DFT results

At the GW (G0W0 from HSE06) level, Rb3S2F (P4/mmm) shows a calculated band-gap energy of 4.14 eV.
According to DFT (r2SCAN), Ti8MnPd3In4 (P4/mmm) has an average volume per atom of 17.5 Å³/atom.
At the DFT (r2SCAN) level, La2AgO4 (P21/c) shows an average volume per atom of 15.5 Å³/atom.
At the DFT (r2SCAN) level, Cu3Zn3In (P21/m) shows a ρ of 8.22 g/cm^3, an E_compound − E_competing phases of 25 meV/atom, a cohesive energy of 2.73 eV per atom and a DOS at the Fermi level of 0.26 per eV per atom.
According to r2SCAN+U, TiIrF5 (I-4) has a ΔH_f of -2.69 eV per atom.
At the r2SCAN+U level, Mn(SO4)F (C2/c) shows an average volume per atom of 11.9 Å³/atom.
At the DFT (r2SCAN) level, a (110) slab of NbMn6AlC2 (Fm-3m) shows a surface formation energy of 2.17 J m⁻².
At the r2SCAN+rVV10 level, ScAlZrSe5 (C2/m) shows a ΔH_f of -1.49 eV per atom.
At the r2SCAN+rVV10 level, Bi2InTe3 (P2/m) shows a ΔH_f of -0.27 eV per atom.
At the DFT (r2SCAN) level, Li2Pt5Al (Pbam) shows a ΔH_f of -0.70 eV per atom.
At the G0W0 with the Bethe-Salpeter equation (from r2SCAN) level, ordered Ge0.75Si0.25O2 (Cmmm) shows a calculated optical gap E_opt from G_0W_0 plus the Bethe-Salpeter equation of 5.02 eV, a lowest zero-momentum exciton energy E_X (G0W0/BSE) of 5.02 eV and a calculated E_b of the optical-gap exciton of 0.26 eV.
According to r2SCAN+rVV10, α-TeO2 (P41212) has an average volume per atom of 14.6 Å³/atom. Experimentally, it has a volume of 14.70 Å³/atom (diffraction).
At the DFT (r2SCAN) level, SrCa2LaLuFe2Nb2As2N6S (I4mm) shows an average volume per atom of 16.5 Å³/atom.
According to DFT (r2SCAN), GeIr2O5 (P1) has a ρ of 10.55 g/cm^3, an E_compound − E_competing phases of 82 meV/atom, a cohesive energy of 5.17 eV per atom and a DOS at the Fermi level of 0.36 per eV per atom.
At the DFT (r2SCAN) level, Au2RuO6 (P21/m) shows an average volume per atom of 16.4 Å³/atom.
At the DFT (r2SCAN) level, NbReCo (Imma) shows an average volume per atom of 14.7 Å³/atom.